Relaxed structures from a DFT study of Hf on In's site in InN (P63mc)

They can include metastable forms, forms that only their symmetry keeps from distorting, and reference structures, such as a clean host or a free molecule. Many lattices were held, and may come from another functional.

A supercell with the defect (1 Hf, 35 In and 36 N atoms, charge +1), relaxed in r2SCAN:
72
Lattice="10.6553 0 0 5.3277 9.2278 0 0 0 11.4581" pbc="T T T"
N 10.655 2.05 2.042
N 3.549 2.05 2.157
N 7.106 2.05 2.157
N 5.327 5.126 2.159
N 8.88 5.124 2.157
N 12.43 5.124 2.157
N 7.102 8.204 2.157
N 10.655 8.202 2.165
N 14.208 8.204 2.157
In 1.784 1.02 2.853
In 5.328 1.024 2.857
In 8.871 1.02 2.853
In 3.554 4.102 2.856
In 7.101 4.102 2.856
In 10.655 4.11 2.853
In 5.327 7.174 2.856
In 8.88 7.177 2.857
In 12.43 7.177 2.857
N 1.768 1.029 5.017
N 5.327 1.027 5.029
N 8.887 1.03 5.017
N 3.55 4.1 5.028
N 7.105 4.1 5.028
N 10.655 4.092 5.017
N 5.327 7.179 5.028
N 8.878 7.176 5.029
N 12.433 7.176 5.029
In 3.55 2.051 5.716
In 7.104 2.051 5.716
In 10.655 2.05 5.729
In 5.327 5.126 5.713
In 8.879 5.125 5.716
In 12.431 5.125 5.716
In 7.102 8.203 5.716
In 10.655 8.202 5.714
In 14.208 8.203 5.716
N 3.548 2.048 7.896
N 7.107 2.048 7.896
N 10.655 2.05 7.909
N 5.327 5.126 7.887
N 8.883 5.124 7.896
N 12.427 5.124 7.896
N 7.104 8.206 7.897
N 10.655 8.202 7.888
N 14.206 8.206 7.896
In 1.78 1.022 8.573
In 5.327 1.021 8.572
In 8.874 1.022 8.573
In 3.554 4.102 8.575
In 7.101 4.102 8.575
In 10.655 4.106 8.573
In 5.327 7.174 8.575
In 8.882 7.178 8.572
In 12.428 7.179 8.572
N 3.549 4.1 10.75
N 7.105 4.1 10.75
N 5.327 7.179 10.75
N 5.327 1.022 10.75
N 1.701 1.067 10.79
N 8.953 1.068 10.79
N 10.655 4.015 10.79
N 8.881 7.178 10.75
N 12.429 7.178 10.75
In 3.563 2.057 11.449
In 7.092 2.058 11.449
Hf 10.655 2.05 11.437
In 5.327 5.126 11.446
In 8.867 5.132 11.449
In 12.443 5.132 11.449
In 7.102 8.188 11.449
In 14.207 8.189 11.449
In 10.655 8.202 11.455

A supercell with the defect (1 Hf, 95 In and 96 N atoms, charge +1), relaxed in r2SCAN:
192
Lattice="14.2071 0 0 7.1036 12.3037 0 0 0 17.1871" pbc="T T T"
N 14.206 2.05 2.04
N 3.547 2.05 2.155
N 7.103 2.05 2.157
N 10.659 2.05 2.155
N 5.326 5.126 2.158
N 8.879 5.126 2.158
N 12.432 5.123 2.155
N 15.98 5.122 2.155
N 7.103 8.202 2.158
N 10.655 8.202 2.158
N 14.206 8.201 2.161
N 17.758 8.202 2.157
N 8.877 11.281 2.155
N 12.43 11.278 2.161
N 15.983 11.278 2.161
N 19.536 11.281 2.155
In 1.783 1.02 2.852
In 5.329 1.024 2.855
In 8.876 1.024 2.855
In 12.421 1.02 2.852
In 3.555 4.103 2.855
In 7.103 4.101 2.854
In 10.651 4.103 2.855
In 14.206 4.11 2.852
In 5.327 7.176 2.854
In 8.878 7.176 2.854
In 12.43 7.179 2.855
In 15.982 7.179 2.855
In 7.103 10.248 2.854
In 10.657 10.251 2.855
In 14.207 10.253 2.857
In 17.756 10.251 2.855
N 1.768 1.031 5.012
N 5.326 1.027 5.025
N 8.882 1.027 5.025
N 12.44 1.031 5.013
N 3.551 4.101 5.024
N 7.104 4.102 5.025
N 10.658 4.102 5.024
N 14.208 4.093 5.013
N 5.328 7.178 5.025
N 8.881 7.178 5.025
N 12.432 7.176 5.025
N 15.983 7.176 5.025
N 7.105 10.256 5.023
N 10.655 10.256 5.025
N 14.208 10.254 5.027
N 17.762 10.256 5.025
In 3.551 2.052 5.718
In 7.104 2.052 5.719
In 10.657 2.053 5.718
In 14.208 2.052 5.731
In 5.329 5.128 5.719
In 8.88 5.128 5.719
In 12.432 5.127 5.718
In 15.984 5.126 5.718
In 7.104 8.203 5.718
In 10.656 8.203 5.719
In 14.208 8.203 5.719
In 17.76 8.203 5.719
In 8.879 11.28 5.718
In 12.432 11.28 5.719
In 15.984 11.28 5.719
In 19.537 11.28 5.718
N 3.548 2.049 7.89
N 7.103 2.049 7.891
N 10.658 2.049 7.89
N 14.206 2.05 7.898
N 5.325 5.125 7.891
N 8.88 5.125 7.891
N 12.433 5.124 7.89
N 15.98 5.124 7.89
N 7.103 8.203 7.891
N 10.655 8.202 7.891
N 14.206 8.201 7.892
N 17.757 8.202 7.891
N 8.878 11.281 7.89
N 12.429 11.278 7.891
N 15.983 11.278 7.891
N 19.535 11.281 7.89
In 1.776 1.024 8.589
In 5.326 1.025 8.581
In 8.879 1.025 8.581
In 12.429 1.024 8.589
In 3.55 4.1 8.583
In 7.103 4.1 8.58
In 10.655 4.1 8.583
In 14.206 4.102 8.589
In 5.327 7.176 8.58
In 8.879 7.177 8.58
In 12.43 7.176 8.582
In 15.982 7.176 8.581
In 7.103 10.253 8.583
In 10.654 10.253 8.581
In 14.206 10.252 8.579
In 17.759 10.253 8.581
N 1.776 1.026 10.765
N 5.327 1.027 10.757
N 8.882 1.027 10.757
N 12.433 1.026 10.765
N 3.551 4.101 10.759
N 7.104 4.102 10.754
N 10.658 4.101 10.76
N 14.208 4.101 10.765
N 5.328 7.178 10.754
N 8.881 7.178 10.754
N 12.432 7.176 10.757
N 15.984 7.176 10.757
N 7.105 10.255 10.759
N 10.655 10.254 10.757
N 14.208 10.254 10.753
N 17.761 10.254 10.757
In 3.554 2.052 11.448
In 7.104 2.052 11.442
In 10.655 2.052 11.448
In 14.208 2.051 11.449
In 5.33 5.128 11.441
In 8.879 5.128 11.441
In 12.431 5.128 11.448
In 15.985 5.128 11.448
In 7.104 8.202 11.441
In 10.656 8.203 11.442
In 14.208 8.204 11.441
In 17.76 8.203 11.442
In 8.881 11.278 11.448
In 12.433 11.279 11.441
In 15.983 11.279 11.441
In 19.535 11.277 11.448
N 3.549 2.048 13.63
N 10.656 2.048 13.63
N 14.206 2.049 13.637
N 7.103 2.05 13.618
N 5.327 5.126 13.617
N 8.878 5.126 13.617
N 12.433 5.125 13.631
N 15.98 5.125 13.63
N 7.103 8.201 13.617
N 10.654 8.201 13.619
N 14.206 8.202 13.617
N 17.758 8.201 13.618
N 8.879 11.28 13.63
N 12.431 11.277 13.617
N 15.982 11.277 13.616
N 19.534 11.279 13.63
In 1.78 1.022 14.299
In 5.331 1.021 14.304
In 8.874 1.021 14.304
In 12.425 1.021 14.298
In 3.556 4.103 14.306
In 7.103 4.101 14.306
In 10.649 4.103 14.306
In 14.207 4.105 14.299
In 5.327 7.176 14.306
In 8.878 7.176 14.306
In 12.431 7.182 14.304
In 15.981 7.181 14.304
In 7.103 10.246 14.306
In 10.66 10.25 14.305
In 17.753 10.25 14.304
In 14.206 10.252 14.305
N 5.321 1.024 16.481
N 8.887 1.024 16.481
N 1.7 1.072 16.518
N 12.507 1.07 16.518
N 14.21 4.012 16.518
N 3.55 4.101 16.48
N 7.105 4.1 16.48
N 10.659 4.101 16.481
N 5.327 7.179 16.48
N 8.882 7.179 16.48
N 12.437 7.173 16.48
N 15.979 7.172 16.481
N 7.105 10.257 16.481
N 10.655 10.261 16.481
N 14.208 10.254 16.48
N 17.762 10.261 16.481
In 3.564 2.059 17.176
In 7.104 2.052 17.173
In 10.644 2.058 17.176
Hf 14.206 2.05 17.165
In 5.332 5.129 17.174
In 8.877 5.129 17.174
In 12.421 5.135 17.176
In 15.995 5.134 17.176
In 7.105 8.2 17.173
In 10.656 8.203 17.174
In 14.208 8.207 17.178
In 17.76 8.203 17.173
In 8.881 11.266 17.175
In 12.435 11.277 17.178
In 15.981 11.278 17.178
In 19.535 11.265 17.176

A supercell with the defect (1 Hf, 35 In and 36 N atoms, charge +1), relaxed in HSE06 with r2SCAN's correction to the forces for the k-mesh:
72
Lattice="10.6243 0 0 5.3121 9.2009 0 0 0 11.4247" pbc="T T T"
N 10.621 2.041 2.04
N 3.536 2.042 2.151
N 7.082 2.042 2.151
N 5.309 5.108 2.153
N 8.851 5.107 2.151
N 12.391 5.107 2.151
N 7.078 8.177 2.151
N 10.621 8.175 2.158
N 14.164 8.177 2.151
In 1.777 1.014 2.844
In 5.309 1.018 2.849
In 8.84 1.013 2.844
In 3.54 4.088 2.849
In 7.077 4.088 2.848
In 10.621 4.098 2.844
In 5.308 7.15 2.849
In 8.851 7.154 2.849
In 12.39 7.154 2.849
N 1.767 1.029 5.003
N 5.316 1.027 5.014
N 8.864 1.029 5.002
N 3.543 4.091 5.013
N 7.088 4.091 5.013
N 10.628 4.084 5.002
N 5.316 7.161 5.014
N 8.856 7.158 5.014
N 12.4 7.158 5.014
In 3.544 2.049 5.699
In 7.087 2.049 5.699
In 10.628 2.048 5.709
In 5.316 5.115 5.698
In 8.857 5.114 5.699
In 12.399 5.114 5.699
In 7.086 8.182 5.699
In 10.628 8.182 5.698
In 14.17 8.182 5.699
N 3.535 2.039 7.874
N 7.083 2.039 7.874
N 10.621 2.042 7.884
N 5.309 5.109 7.865
N 8.854 5.107 7.873
N 12.388 5.107 7.874
N 7.08 8.18 7.874
N 10.621 8.175 7.866
N 14.162 8.18 7.874
In 1.771 1.017 8.545
In 5.308 1.016 8.548
In 8.845 1.017 8.545
In 10.621 4.092 8.545
In 8.853 7.155 8.548
In 12.388 7.155 8.548
In 3.54 4.088 8.551
In 7.077 4.088 8.55
In 5.308 7.151 8.55
N 5.316 1.023 10.72
N 3.543 4.091 10.719
N 7.088 4.091 10.719
N 5.316 7.161 10.719
N 8.859 7.16 10.72
N 12.397 7.16 10.72
N 1.703 1.066 10.758
N 8.928 1.067 10.758
N 10.628 4.01 10.758
Hf 10.628 2.048 11.404
In 3.558 2.056 11.416
In 7.074 2.056 11.416
In 5.316 5.115 11.413
In 8.844 5.122 11.416
In 12.412 5.122 11.416
In 7.085 8.167 11.416
In 10.628 8.182 11.421
In 14.17 8.167 11.416

A supercell with the defect (1 Hf, 35 In and 36 N atoms, charge +1), relaxed in PBEsol with r2SCAN's correction to the forces for the k-mesh:
72
Lattice="10.6145 0 0 5.3072 9.1924 0 0 0 11.4318" pbc="T T T"
N 10.61 2.04 2.038
N 3.532 2.039 2.151
N 7.075 2.039 2.151
N 5.303 5.103 2.153
N 8.843 5.102 2.151
N 12.379 5.101 2.151
N 7.072 8.17 2.151
N 10.611 8.168 2.158
N 14.15 8.169 2.151
In 1.772 1.014 2.847
In 8.834 1.014 2.848
In 10.61 4.091 2.847
In 5.303 1.018 2.852
In 3.536 4.083 2.851
In 7.07 4.084 2.851
In 5.304 7.144 2.851
In 8.842 7.147 2.852
In 12.379 7.147 2.852
N 1.765 1.029 5.004
N 5.311 1.026 5.016
N 8.857 1.029 5.005
N 3.54 4.088 5.015
N 7.082 4.087 5.015
N 10.618 4.08 5.005
N 5.312 7.155 5.014
N 8.848 7.152 5.016
N 12.389 7.152 5.016
In 3.54 2.047 5.704
In 7.081 2.047 5.705
In 10.618 2.047 5.717
In 5.311 5.11 5.701
In 8.85 5.109 5.705
In 12.387 5.109 5.705
In 7.079 8.176 5.704
In 10.618 8.175 5.702
In 14.157 8.175 5.704
N 3.531 2.037 7.876
N 7.076 2.036 7.877
N 10.611 2.039 7.89
N 5.304 5.103 7.867
N 8.846 5.101 7.877
N 12.376 5.102 7.877
N 7.073 8.171 7.877
N 10.611 8.167 7.868
N 14.149 8.171 7.876
In 1.77 1.015 8.556
In 5.303 1.015 8.554
In 8.836 1.015 8.556
In 3.537 4.084 8.557
In 7.07 4.084 8.557
In 10.61 4.087 8.557
In 5.303 7.143 8.557
In 8.844 7.148 8.554
In 12.377 7.148 8.554
N 5.311 1.023 10.724
N 3.54 4.087 10.723
N 7.082 4.088 10.723
N 5.311 7.154 10.723
N 8.852 7.155 10.724
N 12.386 7.154 10.724
N 1.701 1.066 10.764
N 8.92 1.066 10.764
N 10.619 4.006 10.764
Hf 10.618 2.046 11.413
In 3.553 2.054 11.424
In 7.069 2.054 11.424
In 5.311 5.11 11.421
In 8.838 5.118 11.424
In 12.399 5.116 11.424
In 7.08 8.161 11.423
In 10.619 8.175 11.43
In 14.157 8.161 11.424
